Calculated properties

CrCl<sub>3</sub>, two-dimensional crystal, fixed CrBr<sub>3</sub> cell by DFT (r2SCAN) => maximum spin magnetic moment on a single atom 3.010 Bohr magnetons
BiCo<sub>2</sub>LiO<sub>4</sub> in P4/nmm by DFT (r2SCAN) => maximum spin magnetic moment on a single atom 2.570 Bohr magnetons
Ta<sub>2</sub>NiO<sub>6</sub> in P-1, ε<sub>biax</sub> = +2% in the (001) plane by DFT-PBEsol => maximum spin magnetic moment on a single atom 1.519 Bohr magnetons, total energy per atom referenced to zero strain 5.039 meV/atom, mean in-plane stress (negative in compression) 3.177 GPa [experimental value: unstrained Ta2NiO6 (P42/mnm): ordered moment 1.6 μB (for Ni, 1.5 K, neutron powder diffraction)]
Ta7Mn3B8 in P6/mmm by DFT-PBE => maximum spin magnetic moment on a single atom 0.940 Bohr magnetons
FeCl<sub>2</sub>, two-dimensional crystal by hybrid DFT (HSE06) => maximum spin magnetic moment on a single atom 3.660 Bohr magnetons
rhombohedral F12 Li1 Rb2 V3 in R-3m by PBE+U => maximum spin magnetic moment on a single atom 1.900 Bohr magnetons
CoF<sub>2</sub> in P4<sub>2</sub>/mnm, under +6.75% shear between [100] and [001] by DFT-PBEsol => maximum spin magnetic moment on a single atom 2.682 Bohr magnetons, total energy per atom referenced to zero strain 6.002 meV/atom, shearing stress (τ) 2.510 GPa [experimental value: unstrained CoF2 (rutile, P42/mnm): ordered moment 2.57 μB (powder, for Co, neutron diffraction)]
V<sub>3</sub>NiLi<sub>2</sub>O<sub>8</sub> in P31c by PBE+U => maximum spin magnetic moment on a single atom 1.790 Bohr magnetons
CrCsF<sub>3</sub> in C2/m by DFT-PBE => maximum spin magnetic moment on a single atom 3.993 Bohr magnetons
α-VSO5 in P4/n, spins alternating (100) planes by DFT-PBE => maximum spin magnetic moment on a single atom 1.142 Bohr magnetons
zinc-blende MnSe by hybrid DFT (HSE06) (remark: not the ground state) => maximum spin magnetic moment on a single atom 4.534 Bohr magnetons
InCrO3 in R3c, +2% biaxial strain in the (10-10) plane, other dimensions held by vdW-DF2 => maximum spin magnetic moment on a single atom 2.840 Bohr magnetons [experimental value: InCrO3 (Pnma): ordered moment 2.5 μB (for Cr, at 1.5 K, by neutron diffraction, on a polycrystal)]
MnCa<sub>2</sub>B<sub>6</sub>O<sub>12</sub> in R-3 by PBE+U => maximum spin magnetic moment on a single atom 4.650 Bohr magnetons
MnPS<sub>3</sub> in C2/m by HSEsol (remark: not the ground state) => maximum spin magnetic moment on a single atom 4.463 Bohr magnetons [experimental value: ordered moment 4.43 μB (monoclinic layered, antiferromagnetic, for Mn, neutron powder diffraction)]
VZrS<sub>4</sub> in P-6m2, fixed ZrMoS<sub>4</sub> cell by DFT (r2SCAN) => maximum spin magnetic moment on a single atom 1.130 Bohr magnetons
orthorhombic Cr1 Lu3 O8 Pb1 in Cmcm by PBE+U => maximum spin magnetic moment on a single atom 1.100 Bohr magnetons
orthorhombic F5 Fe1 Ga1 in Cmcm by PBE+U => maximum spin magnetic moment on a single atom 3.790 Bohr magnetons
Zn<sub>3</sub>FeCsF<sub>9</sub> in P-6c2 by PBE+U => maximum spin magnetic moment on a single atom 3.790 Bohr magnetons
CrWO<sub>6</sub> in P4/mmm, ε<sub>biax</sub> = -3% in the (001) plane by PBEsol+U (remark: doubtful) => maximum spin magnetic moment on a single atom 0.388 Bohr magnetons
TiMnO<sub>3</sub>-I by DFT (r2SCAN) => maximum spin magnetic moment on a single atom 4.435 Bohr magnetons [experimental value: ordered moment 4.6 μB (for Mn, neutron diffraction)]
NbMo2ReS8 in P3m1, +3% biaxial strain in the (0001) plane, other dimensions held by rev-vdW-DF2 (remark: doubtful) => maximum spin magnetic moment on a single atom 0.192 Bohr magnetons
Al<sub>4</sub>CuCdO<sub>8</sub> in F-43m by DFT (r2SCAN) => maximum spin magnetic moment on a single atom 0.634 Bohr magnetons
rokühnite (H<sub>4</sub>FeO<sub>2</sub>Cl<sub>2</sub>) by DFT-PBE => maximum spin magnetic moment on a single atom 3.689 Bohr magnetons
FeCdNaF<sub>6</sub> in P321 by DFT (r2SCAN) => maximum spin magnetic moment on a single atom 4.290 Bohr magnetons
GdOI in Fddd by PBE+U => maximum spin magnetic moment on a single atom 6.850 Bohr magnetons
Cu<sub>3</sub>Co in Cmmm, ε<sub>biax</sub> = +3% in the (001) plane by DFT-PBE => maximum spin magnetic moment on a single atom 1.461 Bohr magnetons
Hf<sub>2</sub>Dy<sub>2</sub>O<sub>7</sub> in Fd-3m, +0.5% uniaxial deformation along [110] by DFT-PBEsol => maximum spin magnetic moment on a single atom 4.819 Bohr magnetons, uniaxial tensile stress (negative in compression) 1.291 GPa
perovskite FeTiO<sub>3</sub>, ε<sub>biax</sub> = +1% in the (100) plane by DFT-PBEsol (remark: not the ground state) => maximum spin magnetic moment on a single atom 3.579 Bohr magnetons, total energy per atom referenced to zero strain 1.534 meV/atom, mean in-plane stress (negative in compression) 2.651 GPa [experimental value: unstrained FeTiO3 (ilmenite, R-3): ordered moment 4 μB (for Fe)]
Fe<sub>2</sub>Te<sub>3</sub>O<sub>9</sub> in P6<sub>3</sub>/m by DFT (r2SCAN) => maximum spin magnetic moment on a single atom 4.130 Bohr magnetons [experimental value: Fe2Te3O9 (phase not stated): ordered moment 4.6 μB (for Fe, helical structure, plane normal along c, neutron diffraction)]
MnCrEu<sub>2</sub>Sb<sub>4</sub> in Imm2 by DFT-PBE => maximum spin magnetic moment on a single atom 6.741 Bohr magnetons
NbMnO<sub>4</sub> in Cmmm by DFT (r2SCAN) (remark: not the ground state) => maximum spin magnetic moment on a single atom 3.681 Bohr magnetons
FeBiSc<sub>2</sub>O<sub>6</sub> in Cm, ε<sub>biax</sub> = -1% in the (001) plane by DFT-PBEsol => maximum spin magnetic moment on a single atom 3.832 Bohr magnetons, total energy per atom referenced to zero strain 1.023 meV/atom, mean in-plane stress (negative in compression) -0.744 GPa